First-principles data

1. Nb<sub>3</sub>TaC<sub>2</sub>N<sub>2</sub> (space group Pmm2, no. 25): r2SCAN lattice constant a 2.863 Å, lattice constant b 6.018 Å, lattice constant c 5.188 Å, density 9.507 g/cm³, mean distance to the nearest neighbour 2.240 Å, shortest distance from Nb to its first shell of neighbours 2.233 Å
2. AlY<sub>3</sub>O<sub>6</sub> (space group Cm, no. 8), pressure: 4 GPa: PBE lattice constant a 13.22 Å, lattice constant b 3.435 Å, lattice constant c 6.091 Å, density 4.682 g/cm³, mean distance to the nearest neighbour 2.011 Å, mean distance from the Y site to its first shell of neighbours 2.253 Å
3. Sn3SiO8 (space group Pmmm), +2% biaxial strain in the (010) plane: PBE lattice constant a 3.179 Å, lattice constant b 6.531 Å, lattice constant c 6.838 Å, density 5.991 g/cm³, mean distance to the nearest neighbour 1.983 Å, shortest distance from Si to its first shell of neighbours 1.851 Å
4. NbSiC<sub>2</sub> (space group P3m1, no. 156), +1% strain applied along the [11-20] axis: PBEsol lattice constant a 3.206 Å, lattice constant c 21.68 Å, density 4.961 g/cm³, mean distance to the nearest neighbour 1.963 Å, shortest distance from C to its first shell of neighbours 1.895 Å, longest distance from C to its first shell of neighbours 2.163 Å
5. NiCoGeSi (space group P2<sub>1</sub>/m, no. 11), under biaxial strain of -1.5% in the (001) plane: PBEsol lattice constant a 5.113 Å, lattice constant b 3.189 Å, lattice constant c 5.944 Å, density 7.481 g/cm³, mean distance to the nearest neighbour 2.270 Å, shortest distance from Ge to its first shell of neighbours 2.328 Å
6. CrBaSb<sub>2</sub> (space group I4/mmm, no. 139): PBEsol lattice constant a 4.308 Å, lattice constant c 24.58 Å, density 6.303 g/cm³, mean distance to the nearest neighbour 2.979 Å, shortest distance from Cr to its first shell of neighbours 2.696 Å, longest distance from Cr to its first shell of neighbours 3.046 Å
7. Ba<sub>4</sub>P<sub>2</sub>FCl (space group C2/m, no. 12), under biaxial strain of -0.5% in the (010) plane: PBEsol lattice constant a 14.28 Å, lattice constant b 4.557 Å, lattice constant c 7.847 Å, density 4.402 g/cm³, mean distance to the nearest neighbour 3.132 Å, shortest distance from Ba to its first shell of neighbours 3.114 Å
8. SnTa<sub>3</sub>S<sub>6</sub> (space group P6<sub>3</sub>/mcm, no. 193), under biaxial strain of -2% in the (11-20) plane: PBEsol lattice constant a 5.655 Å, lattice constant c 14.20 Å, density 7.109 g/cm³, mean distance to the nearest neighbour 2.477 Å, shortest distance from S to its first shell of neighbours 2.441 Å, longest distance from S to its first shell of neighbours 2.484 Å
9. Mn<sub>2</sub>MgF<sub>8</sub> (space group I422, no. 97): PBE+U lattice constant a 5.264 Å, lattice constant c 9.926 Å
10. Mo<sub>2</sub>WSi<sub>6</sub> (space group C222, no. 21), under biaxial strain of -1.5% in the (010) plane: PBEsol lattice constant a 4.511 Å, lattice constant b 7.989 Å, lattice constant c 6.482 Å, density 7.738 g/cm³, mean distance to the nearest neighbour 2.524 Å, shortest distance from W to its first shell of neighbours 2.539 Å
11. Co<sub>2</sub>CaSrO<sub>5</sub> (space group Pmmm, no. 47), under biaxial strain of -2.4% in the (001) plane: PBEsol lattice constant a 3.496 Å, lattice constant b 5.238 Å, lattice constant c 5.485 Å, density 5.383 g/cm³, mean distance to the nearest neighbour 1.961 Å, shortest distance from O to its first shell of neighbours 1.748 Å
12. Bi<sub>4</sub>Mn<sub>2</sub>CaSr (space group P4mm, no. 99): PBE (remark: not the ground state) lattice constant a 4.593 Å, lattice constant c 10.96 Å, density 7.707 g/cm³, mean distance to the nearest neighbour 3.093 Å, shortest distance from Mn to its first shell of neighbours 2.839 Å, longest distance from Mn to its first shell of neighbours 2.841 Å
13. ordered WSe<sub>1.5</sub>Te<sub>0.5</sub> (space group P-3m1, no. 164), 20% unlike-species pairs, P-3m1 ordering: PBE+D3(BJ) lattice constant a 3.332 Å, lattice constant c 26.07 Å, density 9.700 g/cm³, mean distance to the nearest neighbour 2.569 Å
14. Ga<sub>2</sub>Ni<sub>2</sub>LuC (space group I4/mmm, no. 139): PBE lattice constant a 3.547 Å
15. Mn2Fe3Ni5 (space group P2/m), +1.5% biaxial strain in the (001) plane: PBE lattice constant a 6.334 Å, lattice constant b 2.637 Å, lattice constant c 7.327 Å, density 7.956 g/cm³, mean distance to the nearest neighbour 2.507 Å, shortest distance from Ni to its first shell of neighbours 2.489 Å
16. ordered Hf<sub>0.5</sub>Zr<sub>0.5</sub> (space group P-6m2, no. 187), pressure: 4.5 GPa: PBE lattice constant a 3.170 Å, lattice constant c 5.065 Å, density 10.16 g/cm³, mean distance to the nearest neighbour 3.124 Å, shortest distance from Zr to its first shell of neighbours 3.124 Å, longest distance from Zr to its first shell of neighbours 3.170 Å
17. Mo<sub>2</sub>CrTi<sub>3</sub>N<sub>6</sub> (space group P-6, no. 174), under biaxial strain of -1.5% in the (0001) plane: PBEsol lattice constant a 4.925 Å, lattice constant c 5.575 Å, density 6.687 g/cm³, mean distance to the nearest neighbour 1.970 Å, shortest distance from Cr to its first shell of neighbours 2.020 Å, longest distance from Cr to its first shell of neighbours 2.020 Å
18. SnSiO4 (space group Cmmm), -3% biaxial strain in the (001) plane: PBEsol lattice constant a 6.087 Å, lattice constant b 6.244 Å, lattice constant c 3.023 Å, density 6.093 g/cm³, mean distance to the nearest neighbour 1.816 Å, shortest distance from O to its first shell of neighbours 1.710 Å
19. Mn<sub>4</sub>CoCdO<sub>8</sub> (space group F-43m, no. 216): PBE+U lattice constant a 8.729 Å
20. Co<sub>4</sub>MoTi (space group F-43m, no. 216): PBEsol lattice constant a 6.533 Å, density 9.040 g/cm³, mean distance to the nearest neighbour 2.436 Å
21. Cd<sub>4</sub>SiS<sub>6</sub> (space group Cc, no. 9): PBEsol lattice constant a 12.31 Å, lattice constant b 7.035 Å, lattice constant c 12.32 Å, density 4.455 g/cm³, mean distance to the nearest neighbour 2.339 Å, β of the conventional cell 110.5 °; vs expt.: a = 12.31, b = 7.041, c = 12.336 Å (diffraction structure determination, on the paper's own axes), density 4.446 g/cm³ (monoclinic, single crystal, X-ray density)
22. PbSi4C7 (space group P-6), +0.75% uniaxial strain along [1-100]: PBE+D3(BJ) lattice constant a 5.370 Å, lattice constant c 6.540 Å, density 4.125 g/cm³, mean distance to the nearest neighbour 1.702 Å, shortest distance from C to its first shell of neighbours 1.440 Å, longest distance from C to its first shell of neighbours 1.804 Å
23. ordered Mo<sub>0.5</sub>W<sub>0.5</sub>S<sub>2</sub> (space group P2<sub>1</sub>/c, no. 14), pressure: 5 GPa: PBE lattice constant a 5.869 Å, lattice constant b 5.869 Å, lattice constant c 5.859 Å, density 6.717 g/cm³, mean distance to the nearest neighbour 2.393 Å, mean distance from the Mo site to its 6 nearest neighbours 2.425 Å
24. SnTiBa<sub>2</sub>O<sub>6</sub> (space group Pmm2, no. 25): PBE lattice constant a 4.110 Å, lattice constant b 8.165 Å, lattice constant c 4.195 Å, density 6.336 g/cm³, mean distance to the nearest neighbour 2.155 Å
25. ordered Sn<sub>0.5</sub>Ge<sub>0.5</sub>O (space group P4/nmm, no. 129): rVV10 lattice constant a 3.778 Å, lattice constant c 9.431 Å, density 5.511 g/cm³, mean distance to the nearest neighbour 2.188 Å, shortest distance from Sn to its first shell of neighbours 2.241 Å, longest distance from Sn to its first shell of neighbours 2.241 Å
26. MoSeS (space group P-3m1): r²SCAN+D3(BJ) lattice constant a 3.233 Å, lattice constant c 25.34 Å, density 5.994 g/cm³, mean distance to the nearest neighbour 2.464 Å, shortest distance from S to its first shell of neighbours 2.416 Å, longest distance from S to its first shell of neighbours 2.416 Å
27. GeSi<sub>2</sub>C<sub>2</sub>Sn (space group Imm2, no. 44): PBE lattice constant a 3.212 Å, lattice constant b 3.592 Å, lattice constant c 16.04 Å, density 4.874 g/cm³, mean distance to the nearest neighbour 2.032 Å
28. monoclinic aluminum orthoniobate, +0.5% strain applied along the [001] axis: PBEsol lattice constant a 12.15 Å, lattice constant b 3.766 Å, lattice constant c 6.507 Å, density 4.313 g/cm³, mean distance to the nearest neighbour 1.864 Å, shortest distance from O to its first shell of neighbours 1.796 Å; vs expt.: AlNbO4 (C2/m): a = 12.156, b = 3.735, c = 6.489 Å (X-ray powder diffraction, on the paper's own axes)
29. Al<sub>3</sub>GaZn<sub>2</sub>O<sub>8</sub> (space group Cm, no. 8), under biaxial strain of -1.5% in the (010) plane: LDA lattice constant a 16.70 Å, lattice constant b 3.116 Å, lattice constant c 5.230 Å, density 5.025 g/cm³, mean distance to the nearest neighbour 1.872 Å, shortest distance from Ga to its first shell of neighbours 1.800 Å
30. ordered ZrSe<sub>0.5</sub>Te<sub>1.5</sub> (space group P3m1, no. 156), +1.2% strain applied along the [1-100] axis: rVV10 lattice constant a 3.944 Å, lattice constant c 27.36 Å, density 5.849 g/cm³, mean distance to the nearest neighbour 2.883 Å, shortest distance from Zr to its first shell of neighbours 2.740 Å, longest distance from Zr to its first shell of neighbours 3.004 Å
31. Si<sub>5</sub>C<sub>3</sub> (space group P-43m, no. 215): PBEsol lattice constant a 4.646 Å, density 2.923 g/cm³, mean distance to the nearest neighbour 1.989 Å
32. Fe2PtPdNi4 (space group Pmmm), -1% biaxial strain in the (001) plane: PBEsol lattice constant a 3.575 Å, lattice constant b 3.591 Å, lattice constant c 7.330 Å, density 11.44 g/cm³, mean distance to the nearest neighbour 2.533 Å, shortest distance from Fe to its first shell of neighbours 2.533 Å